We ran GGA-PBEsol on CaPbSn2Se6 (P4/mmm, no. 123) and found that its volume per atom is 28.4 Å3/atom.
When CuBiS2 (Amm2, no. 38) is calculated with vdW-DF-C09, the volume per atom is 20.1 Å3/atom. Measurements on CuBiS2 (Pnma) find a volume of 21.85 Å³/atom (diffraction).
When ScCu2AlO4 (P312, no. 149) is calculated with SevenNet-0 (machine-learned potential), the Hill-averaged shear modulus G_H is 52.96 GPa, the Young's modulus (Voigt–Reuss–Hill average) is 140.8 GPa, the single-crystal elastic constant C11 is 197.9 GPa, the single-crystal elastic constant C12 is 66.67 GPa, the single-crystal elastic constant C13 is 90.91 GPa and the single-crystal elastic constant C33 is 432.4 GPa.
When FeCoPd2 (Pmmm, no. 47) is calculated with GGA-PBEsol, the crystal density is 10.50 g/cm³, the average distance from each atom to its closest neighbor is 2.626 angstrom, the cell parameter a is 2.640 angstrom, the length of lattice vector b is 3.705 angstrom, the cell length c is 5.297 angstrom and the mean Pd-site bond distance (CN = 12) is 2.636 angstrom.
When Ir2Pd2Si3Ge (Pm) is calculated with MS2 (remark: doubtful: it includes the strain energy of another functional's geometry), the ΔE_f is -0.50 eV per atom.
We ran GFN1-xTB (tight binding) on wurtzite aluminum arsenide (P63mc, no. 186) and found that its bulk modulus B is 67 GPa. Experimentally, AlAs (F-43m) has a bulk modulus of 74 GPa (X-ray diffraction in a diamond anvil cell).
When NbMoN2 (P3m1, no. 156) is calculated with PET-MAD-S 1.6 (machine-learned potential), the lowest q = 0 optical phonon frequency ν_opt (minus sign if imaginary) is 99.79 cm^-1.
When PdSeS (Pca21, no. 29) is calculated with rVV10, the cell parameter a is 7.590 angstrom, the length of lattice vector b is 5.853 angstrom, the cell length c is 5.759 angstrom, the crystal density is 5.646 g/cm³, the average distance from each atom to its closest neighbor is 2.321 angstrom and the minimum distance from Pd to its nearest neighbors is 2.386 angstrom.
When CuPt-ordered Ga0.5Al0.5As (+3.6% biaxial strain in the (0001) plane) is calculated with GGA-PBE, the ε_⊥ (normal to the (0001) plane) is -1.517 %.
We ran r2SCAN meta-GGA on MnSnSe3 (R3) and found that its DOS within ~0.2 eV of E_F is 0.424 states/eV per atom, its electron spin polarization in an energy window around E_F is 38.81 % and its largest atomic spin magnetic moment is 4.243 μB.
We ran DFT-LDA on ordered LiTa0.5Nb0.5O3 (P4/mmm, no. 123) and found that its volume per atom is 11.9 Å3/atom.
We ran GGA-PBE on rocksalt scandium nitride (+0.75% shear strain between [001] and [110]) (remark: without LO-TO splitting) and found that its highest-frequency Γ mode without LO–TO splitting is 285 cm^-1. Experimentally, ScN (Fm-3m) has a highest zone-centre phonon of 340.7 cm⁻¹ (film, spectroscopic ellipsometry).